Measurements on unstrained MgSe (zinc blende, F-43m) find a band gap of 4.05 eV (300 K). When wurtzite MgSe (P63mc) (-2.4% biaxial strain in the (10-10) plane) is calculated with SOGGA11, the calculated band gap is 3.00 eV.

Experiment gives unstrained O1 Zn1 (P63mc) a band gap of 3.4 eV (0 K). We ran DD-r2SCANH on O1 Zn1 (+0.8% biaxial strain in the (10-10) plane) and found that its calculated band gap is 2.69 eV.

We ran PBEsol on Hf2 Rh1 Zr1 (P4/mmm) and found that its average DOS within approximately ±0.2 eV of the Fermi level is 0.901 states/eV per atom and its mean magnitude of the group velocity on the Fermi surface is 3.591 10⁵ m/s.

We ran PET-OMAD-S (machine-learned potential) on ordered In0.25Ga0.75As (Amm2) and found that its average volume per atom is 25.5 Å³ per atom.

We ran PET-OMat-S (machine-learned potential) on Ir2 V1 W1 (P4/mmm) and found that its incompressibility is 281 GPa.

Measurements on unstrained LiNbO3 (R3c) find an optical gap of 3.78 eV (single crystal, indirect, non-reduced crystal, optical absorption). When ferroelectric LiNbO3 (R3c) (+1.2% uniaxial strain along [0001]) is calculated with GW (G0W0 from HSE06), the calculated band gap is 5.56 eV.

When LaPbO (P4/nmm) is calculated with rev-vdW-DF2 (remark: doubtful), the average DOS within approximately ±0.4 eV of the Fermi level is 0.308 states/eV per atom.

We ran r2SCAN on Ir1 Rb1 Se2 (R3m) and found that its directionally averaged hole effective mass (harmonic mean) is 0.919 mₑ.

When Al4 As1 N1 P2 (Pmm2) (-1% uniaxial strain along [001]) is calculated with r2SCAN (remark: doubtful), the static dielectric constant is 11.4.

We ran HSE06 on Al3 As6 Ga2 In1 (P3m1) (+1.5% biaxial strain in the (0001) plane) and found that its lattice parameter along the a axis is 4.117 Å, its unit-cell edge length c is 19.93 Å, its density is 4.453 g/cm3, its mean nearest-neighbour (NN) spacing is 2.484 Å, its smallest first-neighbour distance of gallium is 2.477 Å and its maximum distance from Ga to its first-shell neighbors is 2.508 Å.

When TiTaVRh (F-43m) is calculated with PET-OMAD-S (machine-learned potential), the E_f is -0.33 eV/atom.

We ran HSE06 on Br3 In1 K1 Tl1 (Imm2) and found that its calculated band gap is 3.03 eV.

When In2 Mg6 Rh1 (P-62m) is calculated with vdW-DF-cx, the average volume per atom is 21.0 Å³ per atom.

When InB4PSb4 (I-4) is calculated with PET-MAD-S 1.6 (machine-learned potential), the incompressibility is 91 GPa.

When Tl3TeBr (C2/m) is calculated with PBEsol (remark: without LO-TO splitting), the highest phonon wavenumber at q = 0 (without LO–TO splitting) is 106 1/cm.

We ran LDA on S4 Sn1 Zn2 (I-4) and found that its E_f is -0.71 eV/atom.

When In1 Sc1 Se2 (P63/mmc) (+2% biaxial strain in the (0001) plane) is calculated with GW (G0W0 from HSE06), the calculated band gap is 0.61 eV.

We ran r2SCAN on Ge1 O6 Sc2 Sn1 (R3) and found that its average volume per atom is 12.5 Å³ per atom.

When As1 Au1 La1 (P63/mmc) (on the lattice of LaPdAs) is calculated with PBEsol (remark: doubtful), the frequency of the lowest Γ-point optical mode (negative values denote imaginary frequencies) is 28.77 1/cm.

When F6 Ga1 V1 (R-3) (+2.25% biaxial strain in the (0001) plane) is calculated with HSE06, the maximum site-projected spin moment is 1.668 μB.

When Al4 Ge1 O8 (C2/m) is calculated with rigid-ion Morse (force field) (remark: without LO-TO splitting), the highest phonon wavenumber at q = 0 (without LO–TO splitting) is 953 1/cm.

Experimentally, TaNi3 (I4/mmm) has a volume of 12.26 Å³/atom (diffraction). We ran SCAN on D022 TaNi3 (I4/mmm) and found that its average volume per atom is 11.8 Å³ per atom.

When BeSiAs2 (I-42d) (on the lattice of BeSiP2) is calculated with evGW0@r2SCAN, the calculated Eg^dir is 1.346 eV.

We ran PBEsol on Ag1 Na1 Te1 (P4/nmm) and found that its average volume per atom is 24.8 Å³ per atom.